Calculated properties

formula & symmetry & case & experiment & theory & remark & result \\
\hline
Fe5BGe2 & I4/mcm & +3% biaxial strain in the (100) plane & - & DFT (r2SCAN) & - & atomic volume 11.8 A^3/atom \\
SnSi$_6$C$_2$Ge$_5$ & R3m & at 3 GPa & - & DFT (r2SCAN) & - & atomic volume 18.4 A^3/atom \\
Fe$_3$B & I$\bar{4}$2m & - & - & BLYP & doubtful: it includes the strain energy of another functional's geometry & formation energy per atom -0.08 eV/atom \\
InB$_3$N$_4$ & Cm & - & - & rev-vdW-DF2 & - & atomic volume 10.2 A^3/atom \\
C$_{10}$H$_5$F$_5$Fe & P2$_1$/m & at 1 GPa & C10H5F5Fe (P21/m): a = 6.632, b = 10.479, c = 7.011 Å (single crystal, 100 K, single-crystal X-ray diffraction, on the paper's own axes) & HSE06+D3 & doubtful: two programs disagree under rVV10 & cell parameter along the c axis 7.040 Å; volume strain ε$_V$ -7.270 % \\
P$_3$Cl$_{14}$Br & I4/m & - & - & PET-OMAD-S+D3(BJ) (machine-learned potential) & - & atomic volume 23.9 A^3/atom \\
α-Al$_4$SiC$_4$ & - & under biaxial strain of -3% in the (0001) plane, other dimensions fixed & - & DFT (r2SCAN) & - & conduction-band effective mass 0.34 m_0 \\
CePd2Al3In5 & Cm, No. 8 & -3% biaxial strain in the (100) plane & - & DFT (r2SCAN) & - & net magnetization 0.10 μB per atom \\
PbAl$_2$ZrO$_6$ & R32 & - & - & WC & doubtful: it includes the strain energy of another functional's geometry & formation energy per atom -2.71 eV/atom \\
GaSbSeTe$_2$ & C2 & - & - & DFT-PBEsol & - & atomic volume 28.6 A^3/atom \\
In$_3$Al$_3$P$_4$As$_2$ & P3m1 & - & - & PBEsol+D3 & - & conduction-band effective mass 0.09 m_0 \\
Mo$_3$CrN$_4$ & R$\bar{3}$m & - & - & DFT (LDA) & doubtful & D(E) averaged from about 0.2 eV below to about 0.2 eV above E$_F$ 0.766 states/eV per atom; highest spin moment of any atom 2.081 Bohr magnetons \\
MnCoNi$_2$Al$_4$ & P4/mmm & - & - & DFT-PBEsol & - & C33 277.1 GPa; C44 132.1 GPa; Poisson's ratio (Hill) 0.260; isotropic aggregate V$_P$ 7.251 km s⁻¹; transverse sound velocity v$_t$ of the polycrystalline aggregate 4.127 km s⁻¹; Debye temperature (elastic) 602.5 K \\
Ti$_4$ZrSiN$_2$ & P$\bar{6}$m2 & - & - & r2SCAN+SOC & - & formation energy per atom -1.17 eV/atom \\
Ca2Pt2Li & Immm & - & - & PET-OMat-S (machine-learned potential) & - & atomic volume 21.1 A^3/atom \\
WMo$_2$Se$_6$ & P$\bar{6}$m2 & - & - & hybrid DFT (HSE06) & - & calculated energy band gap 1.50 eV \\